Within GGA-PBEsol, YAlCO (R-3m) is found to have a bulk elastic modulus of 163 GPa. Within PBEsol+DMFT, TiMoGe2Si2 (Amm2) (-2% uniaxial strain along [001]) is found to have a largest paramagnetic-state d-shell local moment at long times of 0.148 μ_B, a largest instantaneous d-shell magnetic moment of 1.729 μ_B and a quasiparticle mass enhancement of 1.101. Within PET-OMAD-S (machine-learned potential), Zr5NbC2N4 (P-6m2) (remark: without LO-TO splitting) is found to have a highest optical phonon frequency at Γ of 674 cm^-1. NbTaSi3As (Cm) (on the lattice of TaNbAsP3) was studied in r²SCAN, where its mean density of states in a window of roughly ±0.2 eV centred on EF equals 0.691 states/eV per atom. Within r2SCAN0, Ga3NAs2 (I-4m2) (+1% biaxial strain in the (001) plane) is found to have a calculated minimum vertical band gap of 1.163 eV. Within BEEF-vdW, PtAlO2 (R-3m) is found to have a mean density of states in a window of roughly ±0.2 eV centred on EF of 0.152 states/eV per atom, a Fermi velocity averaged over the Fermi surface of 6.945 10⁵ m/s, a GH of 107.4 GPa, a Young's modulus E in the Hill approximation of 274.0 GPa, an elastic stiffness coefficient c11 of 345.7 GPa and an elastic stiffness coefficient c12 of 119.4 GPa. Pb2SeTe (Pmmn) was studied in DFT-LDA, where its calculated bandgap energy equals 0.35 eV. When PbSe0.5Te0.5 (alloy, Fm-3m) is measured, the band gap is 0.3 eV (300 K, optical gap). Within SevenNet-0 (machine-learned potential), inverse Heusler CoTi2Ge is found to have an elastic stiffness coefficient c11 of 125.9 GPa, an elastic stiffness coefficient c12 of 146.5 GPa and an elastic stiffness coefficient c44 of -2153 GPa. Al2Ag2S3O (Pc) was studied in HSE, where its ΔEf equals -1.16 eV atom⁻¹. SnSe2 (R-3m) was studied in r2SCAN+rVV10, where its lowest optical phonon frequency at Γ (imaginary shown as negative) equals 110.5 cm^-1. Within GGA-PBEsol, SrCdICl3 (R3m) is found to have an elastic stiffness coefficient c13 of 4.66 GPa, an elastic stiffness coefficient c33 of 6.00 GPa, an elastic stiffness coefficient c44 of 2.40 GPa, a VRH Poisson's ratio of 0.310, an aggregate compressional wave velocity VP of 2.043 km s⁻¹ and a shear sound speed (polycrystalline) of 1.072 km s⁻¹. Within HSE, MgTiAu4 (Cmmm) is found to have a ΔEf of -0.49 eV atom⁻¹.